Computed values

1. L12 TiAl3 (Pm-3m), Ni substituting for Ti, 11.1% Ni: r2SCAN meta-GGA lattice constant a 3.948 Å, mean distance from the doped site to its 12 nearest neighbours 2.786 Å, change in volume per atom -0.580 %
2. Pd3Te2 (#63): r2SCAN meta-GGA lattice constant a 3.896 Å, lattice constant b 12.76 Å, lattice constant c 7.975 Å
3. MgScCrS4 (#74): r2SCAN meta-GGA lattice constant a 7.352 Å, lattice constant b 7.393 Å, lattice constant c 10.42 Å
4. PtNiAl3 (#156): r2SCAN meta-GGA lattice constant a 4.118 Å, lattice constant c 5.029 Å
5. AuIn3, (100) film, about 10 Å thick: DFT (PBEsol) lattice constant a 5.877 Å, lattice constant b 9.134 Å, mean distance to the nearest neighbour 2.807 Å, height between the outermost atoms 8.361 Å
6. IrCoAl2 (#123): r2SCAN meta-GGA lattice constant a 2.934 Å, lattice constant c 11.56 Å, density 10.19 g/cm³, mean distance to the nearest neighbour 2.511 Å, shortest distance between two atoms 2.470 Å
7. Ag3Cu (#129): r2SCAN meta-GGA lattice constant a 2.884 Å, lattice constant c 15.21 Å, density 10.16 g/cm³, mean distance to the nearest neighbour 2.729 Å, shortest distance between two atoms 2.461 Å
8. orthorhombic Ti3Sn: r2SCAN meta-GGA lattice constant a 5.732 Å, lattice constant b 10.49 Å, lattice constant c 4.735 Å, density 6.117 g/cm³, mean distance to the nearest neighbour 2.818 Å, shortest distance between two atoms 2.770 Å; vs experiment: a = 5.87, b = 10.37, c = 4.76 Å (93 K, powder X-ray diffraction, on the paper's own axes); Ti3Sn (P63/mmc): density = 6 g/cm³
9. Sc2SbTe (#166): r2SCAN meta-GGA lattice constant a 4.160 Å, lattice constant c 20.46 Å, density 5.512 g/cm³, mean distance to the nearest neighbour 2.920 Å, shortest distance between two atoms 2.894 Å
10. Fe2PdNi9 (#123), Pt-for-Ni substitution (site 3 of 4), 1 of 36 replaced: DFT (PBEsol) lattice constant a 3.540 Å, lattice constant c 10.56 Å, mean distance from the doped site to its 12 nearest neighbours 2.530 Å, change in volume per atom 1.048 %
11. D022 NbPd3, Sr-for-Nb substitution, 1 of 9 replaced: r2SCAN meta-GGA lattice constant a 3.936 Å, lattice constant c 8.061 Å, mean distance from the doped site to its 12 nearest neighbours 2.921 Å, change in volume per atom 2.238 %
12. SrPd6Si4 (#187): r2SCAN meta-GGA lattice constant a 7.067 Å, lattice constant c 4.000 Å